DFT results

r2SCAN gives the (010) surface of Sr3InAlSi2 [Imm2] (9.5 Å film) a workfunction of 3.20 eV.

SevenNet-l3i5 (machine-learned potential) gives intermetallic PdAu6 [P4/mmm, no. 123] a volume per atom of 19.2 Å³ per atom.

PBEsol+DMFT gives a neutral Cr vacancy in CuCrO2 [Cmcm] (32-atom cell) a largest persistent d-electron local moment in the paramagnet of 2.885 μB and a largest instantaneous d-shell magnetic moment of 3.040 μB.

Measurements on bulk Zr0.5Ti0.5O2 (alloy, Pbcn) find a band gap of 3.65 eV (diffuse reflectance at room temperature). HSE06 predicts that the (100) ordered Zr0.5Ti0.5O2 surface [P-42_1m, no. 113] (11.8 Å film) has a computed bandgap energy of 4.26 eV.

LDA predicts that a Na dopant on a Ca site in ordered Ba0.5Ca0.5Te2 [P4/nbm, no. 125] (1 in 8) (remark: doubtful: it includes the strain energy of another functional's geometry) has a ΔE_sub of 1.79 eV.

HSE06 predicts that a S dopant on a P site (next to 1 Al and 3 Ga) in AlBGa2P4 [P3m1, no. 156] (1 in 16) has a computed occupied-unoccupied gap of 0.000 eV.

PET-MAD-S 1.6 (machine-learned potential) predicts that a neutral Zr vacancy (site 3 of 3) in HfZr5N6 [P-6m2] (48-atom cell, from the pure elements) has a formation energy E_f of 4.67 eV.

HSE06 gives an In dopant on a Sn site in intermetallic YZnSn [P6_3/mmc, no. 194] (1 in 12) (remark: doubtful) a ΔE_sub of 0.40 eV.

HSE06 predicts that the (110) surface of PbSn2S2Se [Cmc21] (11.3 Å film) (remark: doubtful: the cell's symmetry or starting geometry may have kept it from a lower structure) has a surface energy per unit area of 0.03 J m-2.

PBEsol gives a (100) slab of LaCoGe3 (lanthanum cobalt germanide) [I4mm, no. 107] (4.3 Å film) a surface energy per unit area of 1.24 J m-2.

MACE-MPA-0 (machine-learned potential) predicts that a (11-20) slab of BaZn2Sb2 (barium zinc antimonide) [P-3m1, no. 164] (4.5 Å film) has a surface energy per unit area of 0.36 J m-2.

r2SCAN0 gives BeZn4Te5 (beryllium zinc telluride) [R3m, no. 160] a computed largest Eg near the Fermi energy of 3.507 eV and a computed occupied-unoccupied gap of 3.507 eV.